In2AlN3 (Cmc21, #36), +3% (001) biaxial strain, out-of-plane dimension fixed | PBE+D3(BJ) | calculated E_gap 0.36 eV
Cd2ZnTe3 (P3m1), -3.6% biaxial strain in the (0001) plane | GLLB-SC | calculated E_gap 1.09 eV
FeSi-type RuSi (P213, #198) | GGA-PBE | calculated E_gap 0.22 eV [experiment: band gap = 0.26 eV (electrical transport)]
Mo4S4Se3Te (Pm, #6) | GW (G₀W₀@PBE) | calculated E_gap 1.12 eV